Sc3Pd4Ge4 in Immm, spin-orbit: if heavy | r²SCAN | minimum over directions of the phonon-limited resistivity ρ at 300 K (r2SCAN, with SOC correction if any) 46.79 uOhm cm | resistivity anisotropy ρ_max/ρ_min (r2SCAN, with any spin-orbit correction) 2.33 | phonon contribution to the electrical resistivity at 77 K (Ziman formula) 11.31 uOhm cm | r2SCAN phonon-limited temperature coefficient of resistivity α at 300 K with any correction for spin-orbit coupling 0.357 % per K | Drude relaxation time at 300 K (r2SCAN, with any spin-orbit correction) 8.4 fs | r2SCAN plasma energy including any spin-orbit correction 2.96 eV
BiZrRuO6 in P312, no. 149 | r²SCAN | total magnetic moment per atom 0.0 μB/atom
Ruddlesden-Popper Ca3Ti2O7 | r²SCAN+rVV10 | total magnetic moment per atom 0.0 μB/atom
Sm2NiP2 in P63/mmc, no. 194 | phonons alone in r²SCAN, at 300 K | electron MFP at 300 K from r²SCAN 8.5 nm
Zr5Ge3 in P63/mcm, no. 193 | r²SCAN | heat of formation -0.9 eV atom⁻¹
Ce2ThO6 in Immm, no. 71 | r²SCAN | r2SCAN-BTE phonon thermal conductivity at 300 K, maximised over all directions 9.70 W/(m·K)
La4GeSbTe2 in P2/m | r²SCAN | reflectance difference between polarizations at 633 nm 4 points | redness minus yellowness (a* − b*) -1.9
YAgAl2 in R-3m, no. 166 | r²SCAN | heat of formation -0.5 eV atom⁻¹
Rb2Sn2O3 in R-3m, no. 166 | r²SCAN | volume 23 Å³/atom; vs expt.: volume 23.07 Å³/atom (diffraction)
Ba3Ag3Zn in Cmcm, no. 63 | r²SCAN | shear modulus 10 GPa | Young's modulus 27 GPa
MgZn3S4(1 0 0) in P-43m, no. 215 | r²SCAN | specific surface energy 0.8 J m-2
BeAl2Te4 in I-4 | r²SCAN | ρ 4.66 g/cm³ | energy above the lowest-energy combination of other phases 4 meV/atom | cohesion energy 3.40 eV atom⁻¹